{"formula": "fluorite CeO2", "case": "uniaxial strain ∥ [001]: -0.75%", "xc": "PET-OMat-S+D3(BJ) (machine-learned potential)", "volume [Å3/atom]": 13, "measured": "unstrained CeO2 (Fm-3m): volume 13.18 Å³/atom (298 K, diffraction)"}
{"formula": "Cd3HgMn2Te6", "sg": "P3m1", "xc": "SCAN+rVV10", "remark": "not the ground state", "volume [Å3/atom]": 33}
{"formula": "WBa3O6", "sg": "R-3", "xc": "DFT-PBEsol", "volume [Å3/atom]": 18}
{"formula": "MoAu2Cu", "sg": "P4mm", "xc": "SevenNet-l3i5 (machine-learned potential)", "volume [Å3/atom]": 16}